cubic LiCu3 in Pm-3m, #221 / HSE06 / energy of formation: -0.02 eV/atom
cubic NbIr3 in Pm-3m, #221, uniaxial ε_[110] = +3%, ε_⊥ = 0 / OFR2 / density of states within about 0.2 eV of the Fermi level: 0.403 states/eV per atom / mean Fermi velocity: 5.998 10⁵ m/s / energy relative to the unstrained cell: 24.29 meV/atom / uniaxial stress, positive in tension: 17.19 GPa
cubic LiCdCl3 in Pm-3m, #221 / MACE-MPA-0 (machine-learned potential) / volume: 28.3 Å³/atom
Mo4Se7S in Cm, on the lattice of Zr4Se7S / LDA / density of states within about 0.4 eV of the Fermi level: 0.908 states/eV per atom / spin polarisation near the Fermi level: 1.59 % / largest spin moment on one atom: 0.154 μB
orthorhombic AgAl in Pmma, #51 / vdW-DF3-opt1 / volume: 16.3 Å³/atom; vs measured: AgAl (R-3m): volume 17.18 Å³/atom (diffraction)
monoclinic Zn4SSe2Te in Cm, #8 / HSE06 / lattice constant a: 13.45 Å / lattice constant b: 4.066 Å / lattice constant c: 7.033 Å / density: 5.080 g/cm³ / mean distance to the nearest neighbour: 2.436 Å / β of the conventional cell: 100.2 °
tetragonal MgNi in P4/mmm, #123 / HSEsol / calculated band gap: 0.00 eV
trigonal Lu3As2Bi in P-3m1, #164 / MACE-MPA-0 (machine-learned potential) / elastic constant C44: 55.30 GPa / Poisson's ratio (Hill average): 0.257 / longitudinal speed of sound in a polycrystal: 3.555 km/s / transverse speed of sound in a polycrystal: 2.034 km/s / elastic Debye temperature: 229.7 K
tetragonal AgHg2GaSe4 in I-42m, #121 / HSE06 / calculated band gap: 0.56 eV
trigonal VZrPtS6 in P3m1, #156 / rVV10+SOC / calculated band gap: 0.00 eV
rhombohedral Ba3Cd3SbAs2H3 in R3, #146 / r²SCAN / density: 5.854 g/cm³ / mean distance to the nearest neighbour: 2.321 Å / lattice constant a: 8.002 Å / lattice constant c: 15.71 Å / mean distance from the Cd site to its first shell of neighbours: 1.930 Å
tetragonal MoNiGe2 in P4mm, #99 / HSE06 (remark: doubtful: it includes the strain energy of another functional's geometry) / energy of formation: 0.18 eV/atom
orthorhombic AuSnSb2 in Cmmm, #65, under 2 GPa / r²SCAN (remark: doubtful) / density of states within about 0.2 eV of the Fermi level: 0.418 states/eV per atom
tetragonal BaAl2Cd2 in I4/mmm, #139 / HSE06 / elastic constant C33: 68.92 GPa / elastic constant C44: 12.57 GPa / Poisson's ratio (Hill average): 0.320 / longitudinal speed of sound in a polycrystal: 3.546 km/s / transverse speed of sound in a polycrystal: 1.823 km/s / elastic Debye temperature: 205.0 K
Co3Al2Ga in P-3m1 / rSCAN / density of states within about 0.4 eV of the Fermi level: 0.503 states/eV per atom
Sc2ZrTiAu8 in I4/mmm / HSEsol / net moment: 0.09 μB/atom
SrLaO4 in Cm, +0.75% biaxial strain in the (100) plane / PET-OMat-S (machine-learned potential) / volume: 16.9 Å³/atom
Ag2ZnSnTe4 in I-4, +2.25% biaxial strain in the (001) plane / HSEsol / volume: 31.5 Å³/atom
cubic perovskite BaNbO3 in Pm-3m, #221 / HSE06 (remark: without LO-TO splitting) / top optical phonon: 530 cm-1
tetragonal Na2AlGaTe4 in I-42m, #121 / r²SCAN (remark: without LO-TO splitting) / top optical phonon: 319 cm-1
HfZr5Rh4Cu2 in I4mm / vdW-DF-cx (remark: doubtful: it includes the strain energy of another functional's geometry) / energy of formation: -0.57 eV/atom
rhombohedral BaSrPdGa in R3m, #160, under 2 GPa / MS1 / density of states within about 0.2 eV of the Fermi level: 0.983 states/eV per atom / mean Fermi velocity: 3.252 10⁵ m/s
monoclinic HgSc2Se2Te2 in C2, #5 / r²SCAN / volume: 33.7 Å³/atom
BaPd2Sn2 in C2/m, +1.6% uniaxial strain along [100] / r2SCAN+SOC / density of states within about 0.2 eV of the Fermi level: 0.515 states/eV per atom
monoclinic Na2Li2TiO4 in C2/m, #12 / LDA (remark: doubtful) / hole mass (harmonic mean over directions): 1.239 m_e
orthorhombic lithium hydrogen sulfide in Ama2, #40 / PBEsol / highest zone-centre vibration of the computed cell: 2561 cm⁻¹
rhombohedral Ti2GeO in R3m, #160 / HSE06 (remark: without LO-TO splitting) / top optical phonon: 493 cm-1
monoclinic TaRh in P2_1/m, #11 / r²SCAN / volume: 15.8 Å³/atom
BaPd2Si in R-3m / PBEsol (remark: without LO-TO splitting) / top optical phonon: 297 cm-1
half-Heusler MgPtSb in F-43m, +1% biaxial strain in the (110) plane / r²SCAN / lowest optical phonon at the zone centre (negative if imaginary): 128.7 cm⁻¹
tetragonal Cu2InAlSe4 in I-4, #82 / PBEsol / bulk modulus: 67 GPa
MgGeN2 in R-3m, +1.5% biaxial strain in the (10-10) plane / N12 / volume: 9.4 Å³/atom